Calculated properties

formula  symmetry  case  method  remark  result  lab value
Nb<sub>8</sub>Ba<sub>8</sub>C<sub>7</sub>N<sub>8</sub>  P-4m2, #115  -  r2SCAN  -  volume 18.1 Å^3/atom  -
Nd2O3  Ia-3  -  HSE06  4f levels left out  theoretical minimum vertical gap between the valence and conduction bands 5.20 eV  Nd2O3 (Ia-3): optical gap = 4.8 eV (give or take 0.1, at an unstated temperature, by spectroscopic ellipsometry, on an epitaxial film)
τ-manganese aluminum  P4/mmm, #123  (110) slab  r2SCAN  -  work function Φ 4.55 eV  -
HgCrO<sub>4</sub> (mercuric chromate)  C2/c, #15  -  r2SCAN+U  -  volume 15.6 Å^3/atom  -
Sc<sub>2</sub>BiLaO<sub>6</sub>  Pmc2<sub>1</sub>, #26  -  HSE06  -  theoretical minimum vertical gap between the valence and conduction bands 4.59 eV; theoretical band gap including spin-orbit coupling 3.95 eV; mass per unit volume 6.73 g/cm³; decomposition energy (negative if stable) 46 meV per atom  -
Ta<sub>3</sub>O<sub>7</sub>I  Cmcm, #63  -  DD-r2SCANH with spin-orbit coupling  -  theoretical band gap 2.12 eV  -
MgSrO<sub>2</sub>  Pnma, #62  -  HSE06  -  theoretical minimum vertical gap between the valence and conduction bands 5.25 eV  -
ReAuN<sub>2</sub>  P4<sub>2</sub>/mmc, #131  (203) slab  r2SCAN  -  work function Φ 5.10 eV  -
CeBC  Cmcm, #63  -  r2SCAN  -  bulk elastic modulus 140 GPa  -
Sc<sub>8</sub>C<sub>5</sub>H<sub>3</sub>  P-4m2, #115  -  PBEsol  -  theoretical band gap 0.00 eV  -
Pd3BiSbTe2  P3m1  -  r2SCAN+rVV10  -  E<sub>form</sub> -0.34 eV atom⁻¹  -
AlAuFe<sub>8</sub>  R3m, #160  -  r2SCAN  -  mass per unit volume 8.88 g/cm³; decomposition energy (negative if stable) 39 meV per atom; cohesive energy E<sub>c</sub> 4.48 eV atom⁻¹; electronic DOS g(E<sub>F</sub>) 0.49 per eV per atom  -
Ag<sub>8</sub>Te  P4/nmm, #129  -  r2SCAN+rVV10  -  bulk elastic modulus 89 GPa  -
TaTiCsO<sub>5</sub>  Pnma, #62  -  HSE06  -  volume 15.6 Å^3/atom  -
CaGeN<sub>2</sub>  I-42d, #122  (101) slab  r2SCAN  -  specific surface energy 1.60 J/m2  -
Zn<sub>7</sub>Li<sub>9</sub>N<sub>8</sub>  F-43m, #216  (111) slab  r2SCAN  -  specific surface energy 0.82 J/m2  -
BeAl2C2  P1  -  PBEsol  -  mass per unit volume 2.88 g/cm³; decomposition energy (negative if stable) 27 meV per atom  -
Ni<sub>4</sub>Co<sub>4</sub>Mn<sub>4</sub>GeSi<sub>3</sub>  Cmmm, #65  -  r2SCAN  -  net spin moment 1.33 μB per atom  -
W32Mo2N35  Cmmm  -  r2SCAN  -  E<sub>form</sub> -0.46 eV atom⁻¹  -
TcSn<sub>7</sub>InAg<sub>15</sub>Se<sub>8</sub>S<sub>16</sub>  P1, #1  -  r2SCANh  -  theoretical band gap 0.99 eV  -
InPt  P6<sub>3</sub>/mmc, #194  (10-10) slab  the study of adsorption in HSE06+D4 (starting from r2SCAN's structures)  -  adsorption energy ΔE_H calculated with HSE06+D4 -0.49 eV; adsorption energy ΔE_S calculated with HSE06+D4 -0.18 eV; difference in adsorption energies ΔE<sub>ads</sub>(H) − ΔE<sub>ads</sub>(S) from D4-corrected HSE06 -0.31 eV  -
Hf<sub>2</sub>ScCdN<sub>2</sub>  P6<sub>3</sub>/mmc, #194  -  r2SCAN  -  volume 15.0 Å^3/atom  -
NbHfSi  I4/mmm, #139  (001) slab  r2SCAN  -  work function Φ 3.20 eV  -
CoFeSi<sub>2</sub>  P2<sub>1</sub>, #4  (100) slab  the study of a molecule's splitting in DFT (RPBE, on a path from the gas that only a learned potential relaxed)  on (100)  activation barrier E<sub>a</sub> for dissociating gaseous H<sub>2</sub> on the surface, calculated with the RPBE functional 0.00 eV  -